First-principles data

## gamma-ZrH (P42/mmc), at 3 GPa
PBE results
remark: without LO-TO splitting
highest zone-center phonon: 1344 cm-1

## hexagonal B₂NAs (P6̄m2, #187)
rev-vdW-DF2 results
remark: without LO-TO splitting
highest zone-center phonon: 1189 cm-1

## TiW3O8 (P2/m)
revTPSS results
density of states within about 0.4 eV of the Fermi level: 0.423 states/eV per atom

## SbRhS₄, isolated sheet
PBEsol results
electron affinity: 5.51 eV

## Al2PAs (P3m1)
HSE03 results
theoretical band gap: 2.02 eV

## orthorhombic ordered Mg₀.₅Zn₀.₅Se (Pmc2₁, #26)
PBE results
lowest optical phonon at the zone centre (negative if imaginary): 49.15 cm⁻¹

## RuCoNiSi6 (Imm2)
PET-OMat-S (machine-learned potential) results
remark: without LO-TO splitting
highest zone-center phonon: 363 cm-1

## zinc oxide
PBE results
lowest optical phonon at the zone centre (negative if imaginary): 92.37 cm⁻¹

## tetragonal MgSnO₂ (P4mm, #99)
LDA results
remark: doubtful: it includes the strain energy of another functional's geometry
formation energy: -2.01 eV/atom

## B7P3Sb4 (R3m)
PBEsol results
volume: 15.2 Å³/atom

## cadmium iodide, isolated sheet, -3% in-plane biaxial strain
PBEsol+D3 results
lowest optical phonon at the zone centre (negative if imaginary): 57.32 cm⁻¹

## tetragonal LiBeAs (P4/nmm, #129), under biaxial strain of +1.5% in the (110) plane
PBE results
lowest optical phonon at the zone centre (negative if imaginary): 108.4 cm⁻¹
mean electronic relative permittivity: 9.258
long-wavelength refractive index (mean over directions): 3.043

## tetragonal InGaSc₂N₄ (P4̄2m, #111), at the lattice parameters of InGaAl₂N₄
PBE results
bulk modulus: 258 GPa

## tetragonal CuAl₃ (I4/mmm, #139)
PBE results
density of states within about 0.2 eV of the Fermi level: 0.340 states/eV per atom
mean Fermi velocity: 12.78 10⁵ m/s
Drude plasma energy (mean over directions): 10.36 eV
Drude plasma energy (in the basal plane): 10.55 eV
Drude plasma energy (along c): 9.956 eV
resistivity times mean free path, ρλ (mean over directions): 6.296 10⁻¹⁶ Ω m²

## Ruddlesden–Popper Li₂SrNb₂O₇ (I4/mmm, #139), under biaxial strain of +1.5% in the (001) plane
PBEsol results
remark: doubtful: the differences between the cells may be largely numerical noise or rounding
electron effective mass: 0.41 m_e

## β-Ge3N4 (P63/m)
PBE+D3(BJ) results
formation energy: -0.03 eV/atom
expt.: Ge3N4 (phase not stated): formation enthalpy = -65.3 kJ/mol (298 K)

## Ag3In (P-6m2)
PBE results
formation energy: 0.03 eV/atom

## orthorhombic sodium lanthanum titanate (Imm2, #44)
LAK results
remark: doubtful: it includes the strain energy of another functional's geometry
energy relative to the P4/mmm structure: 5.58 meV/atom

## monoclinic InGa₅P₆ (Cm, #8)
PBE results
electron effective mass: 0.15 m_e

## hexagonal Ta₂WN₃ (P6̄2m, #189)
revPBE results
remark: without LO-TO splitting
highest zone-center phonon: 642 cm-1

## tetragonal Ba₂ZrTiO₆ (P4mm, #99)
MACE-MPA-0 (machine-learned potential) results
volume: 14.5 Å³/atom

## γ-gallium selenide (R3m, #160), under biaxial strain of +3% in the (0001) plane
vdW-DF-cx results
remark: without LO-TO splitting
highest zone-center phonon: 296 cm-1
expt.: unstrained GaSe (γ, R3m): highest zone-centre phonon = 307.4 cm⁻¹ (single crystal, 298 K, A1 mode, Raman scattering)

## rhombohedral GeBiSbSe₄ (R3m, #160)
rev-vdW-DF2 results
volume: 25.3 Å³/atom

## Nb2O5 (P2/m)
SevenNet-l3i5+D3(BJ) (machine-learned potential) results
energy relative to the Pmmn structure: 19.91 meV/atom

## orthorhombic sodium iron trifluoride (Cmcm, #63), under biaxial strain of +0.5% in the (010) plane
PBE results
volume: 12.3 Å³/atom
expt.: unstrained NaFeF3 (Cmcm): volume = 11.95 Å³/atom (300 K, diffraction)

## orthorhombic Cd₃SSeTe (Imm2, #44)
PBE+D3(BJ) results
remark: doubtful: it includes the strain energy of another functional's geometry
formation energy: -0.51 eV/atom

## 1T-titanium diselenide, at 1 GPa
PBE+D3(BJ) results
density of states within about 0.2 eV of the Fermi level: 0.314 states/eV per atom
mean Fermi velocity: 4.339 10⁵ m/s

## cubic perovskite LAO
PBE+D3(BJ) results
remark: doubtful
hole mass (harmonic mean over directions): 0.905 m_e

## tetragonal NaO₄I (I4₁/a, #88), under uniaxial strain of -1.2% in the [110] direction
CHGNet 0.3.0 (machine-learned potential) results
lowest optical phonon at the zone centre (negative if imaginary): 65.32 cm⁻¹

## Zr₂CTl MAX phase
revPBE results
volume: 19.0 Å³/atom

## rhombohedral Hg₄CdSeTe₄ (R3m, #160)
r2SCAN+D3(BJ) results
volume: 33.6 Å³/atom

## rhombohedral BiSb₃Se₃Te₃ (R3m, #160)
SevenNet-0+D3(BJ) (machine-learned potential) results
volume: 29.3 Å³/atom